Computed values

Q: What does DFT-PBEsol give for orthorhombic BaFe2OS2 in Pmmn?
A: The a is 3.863 Å, the length of lattice vector b is 9.447 Å, the c-axis lattice parameter is 6.469 Å, the mass per unit volume is 4.630 g/cm3, the mean distance to the closest neighbouring atom is 2.149 Å and the separation of the closest pair of atoms is 1.886 Å.
When it is measured, a = 3.998, b = 9.546, c = 6.453 Å (1.8 K, neutron powder diffraction, on the paper's own axes).

Q: What does DFT-PBE give for a Cu substitutional on Cd in trigonal CdAl2HfO6 in P-3m1 (1-in-4 replacement)?
A: The a is 3.383 Å, the c-axis lattice parameter is 11.39 Å, the mean distance between the dopant and its 6 nearest neighbours is 2.188 Å and the volume change per atom is -1.802 %.

Task: estimate the PET-OMat-S+D3(BJ) (machine-learned potential) result for a sheet of Hf2Sn2S3Se5 in Cm (1 layer).
Answer: E_f -0.86 eV atom⁻¹

Q: What does DFT-r2SCAN give for In2AlP3 in Imm2?
A: The mean atomic volume is 23.8 Å3/atom.

Task: estimate the vdW-DF result for an atomically thin sheet of trigonal NbS2 in P-3m1 (3 monolayers).
Answer: energy of cleavage 0.38 J m⁻²

Task: estimate the DFT-PBE result for a Pb substitutional on Sb in chalcostibite CuSbS2 in Pnma (1-in-8 replacement).
Answer: computed largest spacing between adjacent energy levels near the Fermi level 0.669 eV and computed HOMO-LUMO gap 0.000 eV
In experiments on undoped CuSbS2 (Pnma), the band gap is 1.5 eV (approximate).

Task: estimate the TPSS result for Sb substituting for W in WMoN2 in Pmm2 (25% Sb).
Answer: electronic density of states near the Fermi level (within about 0.4 eV) 0.457 states/eV per atom

Task: estimate the GLLB-SC result for a sheet of BN in P-6m2 (2 layers).
Answer: hole effective mass mh* harmonically averaged over directions 3.120 m0

Q: What does DFT-r2SCAN give for a B substitutional on Zn in trigonal MgCdZnTe3 in P3m1 (1-in-4 replacement) (remark: doubtful: the moment doesn't fit the electron count, so bands are partly filled on this k-mesh)?
A: The cell spin magnetic moment is 0.556 μ_B and the maximum local spin moment is 0.163 μ_B.

Task: estimate the DFT-PBEsol result for the tetragonal FeCo4 (110) surface in I4/mmm (film 6.9 angstroms in thickness).
Answer: mean distance to the closest neighbouring atom 2.406 Å, z_max − z_min of the slab's atomic positions 5.276 Å and separation of the closest pair of atoms 2.386 Å

Task: estimate the DFT-PBE result for neutral Ta on the Lu site (site 1 of 2) in monoclinic ordered LuTa0.5Nb0.5O4 in P2 (24-atom supercell) (remark: doubtful).
Answer: maximum local spin moment 0.257 μ_B

Task: estimate the DFT-PBEsol result for a neutral Zn monovacancy in cubic ordered Zn0.25Cd0.75S in P-43m (32-atom supercell) (remark: doubtful: the moment doesn't fit the electron count, so bands are partly filled on this k-mesh).
Answer: cell spin magnetic moment 0.704 μ_B and maximum local spin moment 0.057 μ_B

Q: What does DFT-PBEsol give for the tetragonal Cs3BrI2 (110) surface in P4/mmm (film 6.3 angstroms in thickness)?
A: The computed smallest valence-to-conduction band gap at the same k-point is 3.699 eV.

Task: estimate the SevenNet-l3i5+D3(BJ) (machine-learned potential) result for an atomically thin sheet of monoclinic SnPtS2Se2 in Pm (2 monolayers).
Answer: energy of cleavage 0.48 J m⁻²

Task: estimate the PET-MAD-S 1.6 (machine-learned potential) result for KPbBr3 in Amm2.
Answer: E_f -1.54 eV atom⁻¹

Task: estimate the DFT-PBE result for Ni2CuAl in Pmm2 (remark: doubtful: it includes the strain energy of another functional's geometry).
Answer: E_f -0.26 eV atom⁻¹
In the lab, Ni2CuAl (alloy, Pm-3m) shows a formation enthalpy of -155.6 kJ/mol, or -0.4032 eV/atom (high-temperature direct reaction calorimetry).

Task: estimate the DFT-r2SCAN result for an atomically thin sheet of PdTaNbS6.
Answer: computed VBM–CBM gap 0.00 eV

Q: What does DFT-r2SCAN give for the orthorhombic HfZrTiN3 (010) surface in Imm2 (film 8.9 angstroms in thickness)?
A: The electronic density of states near the Fermi level (within about 0.2 eV) is 0.434 states/eV per atom.

Q: What does PBE+D3(BJ) give for CdHgZnTe3 in P3m1?
A: The average electron effective mass is 0.03 m0.

Q: What does DFT-PBEsol give for the wurtzite-derived ZnSiN2 (010) surface (film 9.4 angstroms in thickness)?
A: The E_vac − E_CBM is 3.61 eV.

Task: estimate the PET-OMat-S (machine-learned potential) result for the (010) surface of Ni2GaAs in Pmn21 (10.9 Å film).
Answer: surface energy per unit area 1.57 J m⁻²

Q: What does DFT-PBEsol give for the rhombohedral ordered Ga0.5Al0.5P0.5Sb0.5 (11-20) surface in R3m (film 4.1 angstroms in thickness)?
A: The VBM depth below vacuum is 5.35 eV.

Q: What does PBE+D3(BJ) give for a neutral Sb monovacancy in rhombohedral Sb2Te3 in R-3m (35-atom supercell)?
A: The mean radial displacement of the defect's first coordination shell (positive outward) is -0.073 Å and the max. displacement of host atoms is 0.148 Å.

Q: What does optB88-vdW give for orthorhombic TiPd2Ag in Pmmn?
A: The computed VBM–CBM gap is 0.00 eV.